{"compound": "Cd2HgZnS4", "space_group": "Pm", "system": "ordering with Pm symmetry, 46% of pairs unlike", "method": "SevenNet-0 (machine-learned potential)", "volume [Å³ per atom]": 24.9}
{"compound": "cubic germanium(II) telluride", "system": "P = 8 GPa", "method": "DFT-r2SCAN", "volume [Å³ per atom]": 23.6, "expt.": "GeTe (Fm-3m) at ambient pressure: volume 26.81 Å³/atom (diffraction)"}
{"compound": "Hf3Zr2TiAu6", "space_group": "Cmm2", "method": "DFT-PBEsol", "volume [Å³ per atom]": 18.6}
{"compound": "Sc2GeO4", "space_group": "R-3m", "method": "PET-MAD-S 1.6 (machine-learned potential)", "volume [Å³ per atom]": 12.9}
{"compound": "NbMo5Ir2", "space_group": "P-4m2", "method": "DFT-r2SCAN", "volume [Å³ per atom]": 15.6}
{"compound": "niobium monoarsenide", "space_group": "I4_1md", "system": "ε_[110] = -1.5%, uniaxial", "method": "DFT-HSE06", "volume [Å³ per atom]": 17.1, "expt.": "unstrained NbAs (I41md): volume 17.39 Å³/atom (diffraction)"}
{"compound": "trisodium hexafluoroaluminate", "space_group": "I4/mmm", "method": "DFT (LDA)", "volume [Å³ per atom]": 13.5, "expt.": "Na3AlF6 (P21/c): volume 11.74 Å³/atom (diffraction)"}
{"compound": "La2CuAu3Sn4", "space_group": "P-4m2", "system": "+1.6% biaxial strain in the (110) plane", "method": "MACE-MPA-0 (machine-learned potential)", "volume [Å³ per atom]": 24.7}
{"compound": "SrV2O5", "space_group": "Pmmn", "method": "MACE-MPA-0 (machine-learned potential)", "volume [Å³ per atom]": 14.4}
{"compound": "Cd3STe2", "space_group": "Imm2", "system": "-1% (001) biaxial strain", "method": "DFT (LDA)", "volume [Å³ per atom]": 29.7}
{"compound": "Cr3Si-type Mo3Sn", "method": "MACE-MPA-0 (machine-learned potential)", "volume [Å³ per atom]": 16.6}
{"compound": "C12H12Cl4N2Pt", "space_group": "P-1", "method": "PET-OMat-S+D3(BJ) (machine-learned potential)", "volume [Å³ per atom]": 11.4, "expt.": "volume 11.68 Å³/atom (173 K, diffraction)"}